We ran DFT (r2SCAN) on SnHfO4 (Cmmm) (at 8 gigapascals) and found that its D_calc is 8.408 g/cm³, its mean nearest-neighbour distance is 2.043 Å and its smallest separation between any tin atom and another atom is 2.033 Å.
We ran rigid-ion Morse (force field) on TiBaO3 (P63/mmc) and found that its volume is 15 A^3/atom. As measured, TiBaO3 (R3m) has a volume of 12.85 Å³/atom (diffraction).
We ran DFT (PBE) on ordered Mg0.25Zn0.75S (Pmm2) (+3% equibiaxial strain in (001)) and found that its volume is 21 A^3/atom.
We ran DFT-LDA on MoHfS4 (Pm) (+2% equibiaxial strain in (001)) and found that its electronic density of states near the Fermi level (within about 0.2 eV) is 0.574 states/eV per atom.
We ran AM05 on CuSbSe2 (P3m1) and found that its electronic density of states near the Fermi level (within about 0.2 eV) is 0.425 states/eV per atom and its mean Fermi velocity ⟨v_F⟩ is 4.222 10⁵ m/s.
When HfVSSe3 (Pm) is calculated with PBE+D3(BJ), the Hf-site bond length averaged over the 6 nearest neighbours is 2.615 Å.
When Al3Ga2P3As2 (Cm) (-4.5% equibiaxial strain in (100)) is calculated with PBE+D3, the electron effective mass is 0.34 m_0.
When GeSi5 (P31m) is calculated with DFT (r2SCAN), the volume is 20 A^3/atom.
We ran rVV10 on HgGe2Br6 (P-3m1) and found that its frequency of the lowest Γ-point optical mode (negative values denote imaginary frequencies) is 16.64 cm⁻¹.
We ran DFT (PBEsol) on GaNaSe2 (I-42d) and found that its hole eff. mass (directional harmonic avg.) is 0.446 m_0, its C11 is 63.49 GPa, its C12 is 25.23 GPa, its C13 is 25.80 GPa and its C33 is 24.23 GPa.
We ran DFT (PBEsol) on cubic InAs (F-43m) (-4.5% equibiaxial strain in (001)) and found that its frequency of the lowest Γ-point optical mode (negative values denote imaginary frequencies) is 215.8 cm⁻¹.
When Nb3W3C2N4 (Cm) (+0.75% biaxial strain in the (001) plane) is calculated with DFT (r2SCAN), the electronic density of states near the Fermi level (within about 0.4 eV) is 0.152 states/eV per atom, the strain energy E_s is 2.657 meV atom⁻¹ and the avg. in-plane stress (+ = tension) is 5.355 GPa.
When villiaumite (NaF) (at 8 gigapascals) is calculated with DFT (r2SCAN), the calculated minimum direct energy gap is 8.076 eV. As measured, NaF (Fm-3m) at ambient pressure has a band gap of 11.5 eV (approximate value).
When hcp Ag is calculated with SevenNet-l3i5 (machine-learned potential), the frequency of the lowest Γ-point optical mode (negative values denote imaginary frequencies) is 63.50 cm⁻¹.
We ran PW91 on Ti2Zr2Si3Ge (Pm) ((100)-plane biaxial strain: +2.4%, cell clamped out of plane) and found that its electronic density of states near the Fermi level (within about 0.2 eV) is 0.409 states/eV per atom.
We ran rev-vdW-DF2 on GeSi2C2 (R3m) (at 3 gigapascals) and found that its electronic density of states near the Fermi level (within about 0.2 eV) is 0.212 states/eV per atom.
When TiGe2O6 (C2) is calculated with DFT (PBEsol), the ε_s is 7.
When NiAs-type AlAs (P63/mmc) is calculated with PBE+D3(BJ), the volume is 18 A^3/atom. As measured, AlAs (F-43m) has a volume of 22.67 Å³/atom (diffraction).
We ran revTPSS on ZrS2 (I41/amd) and found that its calculated minimum direct energy gap is 0.901 eV.
When CuLiO2 (C2/m) (at 2.5 gigapascals) is calculated with optB88-vdW (remark: without LO-TO splitting), the highest optical phonon frequency at Γ is 617 cm⁻¹.
We ran SevenNet-0 (machine-learned potential) on Ni3PtSi2 (P-3m1) and found that its Voigt–Reuss–Hill shear modulus is 14.81 GPa, its isotropic Young's modulus in the Voigt–Reuss–Hill (VRH) scheme is 43.50 GPa, its C11 is 274.4 GPa, its C12 is 271.3 GPa, its C13 is 175.4 GPa and its C33 is 299.6 GPa.
When 3C-SiC (F-43m) (+1.5% [110] uniaxial strain) is calculated with Vashishta (force field) (remark: without LO-TO splitting), the highest optical phonon frequency at Γ is 889 cm⁻¹. Experiment gives unstrained SiC (3C (zinc blende), F-43m) a highest zone-centre phonon of 797.5 cm⁻¹ (292 K, FTIR reflectance).
We ran DFT (r2SCAN) on Nb2CAl MAX phase (P63/mmc) and found that its electronic density of states near the Fermi level (within about 0.2 eV) is 0.368 states/eV per atom.
We ran DFT (r2SCAN) on AlGaCdSe4 (I-4) (keeping the ZnGaAlSe4 lattice) and found that its frequency of the lowest Γ-point optical mode (negative values denote imaginary frequencies) is 65.15 cm⁻¹, its average high-frequency dielectric constant is 6.288, its polarization-averaged long-wavelength refractive index is 2.507 and its refractive index difference n_e − n_o is 0.022.
When WGeSi (Cmcm) (-1% equibiaxial strain in (010)) is calculated with LAK, the strain energy E_s is 4.539 meV atom⁻¹ and the avg. in-plane stress (+ = tension) is -5.027 GPa.
We ran SevenNet-0 (machine-learned potential) on WMoN2 (Pmm2) and found that its volume is 10 A^3/atom.
When ordered RuGe0.5Si0.5 (P4/mmm) (at 8 gigapascals) is calculated with DFT (PBE), the a-axis length is 2.948 Å, the c is 5.936 Å, the D_calc is 9.746 g/cm³, the mean nearest-neighbour distance is 2.544 Å and the Ru-site bond length averaged over the 13 nearest neighbours is 2.702 Å.
We ran DFT (PBEsol) on Ni6Pt5Mn (P4/mmm) (remark: doubtful: two programs disagree under PBEsol) and found that its net magnetization is 0.7 μB/atom.
We ran TPSS on AlIn2SbAs2 (Cm) (remark: doubtful: so small a gap may close between the k-points) and found that its calculated bandgap is 0.1 eV.
We ran DFT (r2SCAN) on ReThB4 (Cmmm) (-1% equibiaxial strain in (001)) and found that its volume is 11 A^3/atom.
When a two-dimensional structure of NbInS3 is calculated with DFT (r2SCAN) (remark: doubtful), the electronic density of states near the Fermi level (within about 0.2 eV) is 0.345 states/eV per atom.
We ran rSCAN on a two-dimensional structure of SnNbSe4 and found that its calculated bandgap is 0.0 eV.